First-principles data

| formula | space group | theory | average volume per atom [Å³/atom] | lab value |
|---|---|---|---|---|
| orthorhombic LiMgVO4 | Imma | DFT (r2SCAN) | 10.0 | LiMgVO4 (Cmcm): volume 10.80 Å³/atom (293 K, diffraction) |
| NaBaN | P4/nmm | rev-vdW-DF2 | 19.1 | - |